Calculations on Cu<sub>2</sub>PdCl<sub>4</sub> (space group I4/m, #87) with HSE06 yield a calculated least direct gap of 1.99 eV and a calculated band gap with spin-orbit coupling of 1.92 eV. Calculations on Mg<sub>4</sub>ZnO<sub>5</sub> (space group C2/m, #12) with HSE06 yield a calculated least direct gap of 5.77 eV and a calculated band gap with spin-orbit coupling of 5.40 eV. With HSE06, we obtain for C<sub>13</sub>H<sub>13</sub>N<sub>3</sub>O<sub>2</sub>S (space group P-1, #2) a calculated least direct gap of 3.62 eV and a calculated band gap with spin-orbit coupling of 3.59 eV. Calculations on Cs3(B12H12)Br (space group R-3m) with HSE06 yield a calculated least direct gap of 6.05 eV, a calculated band gap with spin-orbit coupling of 5.92 eV and a calculated least direct gap with spin-orbit coupling of 5.92 eV. With HSE06, we obtain for Rb3PbIn3O8 (space group R-3m) a calculated least direct gap of 3.08 eV, a calculated band gap with spin-orbit coupling of 3.05 eV and a calculated least direct gap with spin-orbit coupling of 3.07 eV. Calculations on BaCuHgF<sub>6</sub> (space group C2, #5) with HSE06 yield a calculated least direct gap of 4.80 eV and a calculated band gap with spin-orbit coupling of 4.76 eV. Calculations on PuNbO<sub>4</sub> (space group C2/c, #15) with r2SCAN+U yield a calculated least direct gap of 1.53 eV and a calculated band gap with spin-orbit coupling of 1.26 eV. As measured, Ca3WO6 (P21/c) has a band gap of 3.6 eV (powder, diffuse reflectance). Calculations on Ca<sub>3</sub>WO<sub>6</sub> (tricalcium tungstate) (space group C2/m, #12) with HSE06 yield a calculated least direct gap of 4.62 eV, a calculated band gap with spin-orbit coupling of 4.59 eV and a calculated least direct gap with spin-orbit coupling of 4.60 eV. Calculations on Ca4As2Te (space group Fd-3m) with r2SCAN+rVV10 yield a calculated least direct gap of 1.72 eV and a calculated band gap with spin-orbit coupling of 1.68 eV. With HSE06, we obtain for FrEuSb (space group P4/nmm, #129) a calculated least direct gap of 1.67 eV. With HSE06, we obtain for FrMgAlF6 (space group Imma) a calculated least direct gap of 9.12 eV, a calculated band gap with spin-orbit coupling of 8.81 eV and a calculated least direct gap with spin-orbit coupling of 8.81 eV. With GW (G0W0@r2SCAN), we obtain for BeSiAsP (space group Cc, #9) a calculated least direct gap of 1.98 eV, a quasiparticle weight at valence top of 0.79, a quasiparticle weight at conduction bottom of 0.80, a calculated band gap with spin-orbit coupling of 1.93 eV and a calculated least direct gap with spin-orbit coupling of 1.93 eV. Calculations on monoclinic Br6K5Rb (space group #12) with HSE06 yield a calculated least direct gap of 5.64 eV, a calculated band gap with spin-orbit coupling of 5.47 eV and a calculated least direct gap with spin-orbit coupling of 5.47 eV. Calculations on Ra<sub>2</sub>OBrF (space group P3m1, #156) with HSE06 yield a calculated least direct gap of 3.99 eV, a calculated band gap with spin-orbit coupling of 3.45 eV and a calculated least direct gap with spin-orbit coupling of 3.98 eV. Calculations on LiNpBr<sub>4</sub> (space group Imma, #74) with r2SCAN+rVV10 yield a calculated least direct gap of 1.88 eV and a calculated band gap with spin-orbit coupling of 1.71 eV. With HSE06, we obtain for LiAlGeS<sub>4</sub> (space group I-4, #82) a calculated least direct gap of 4.21 eV and a calculated band gap with spin-orbit coupling of 3.82 eV.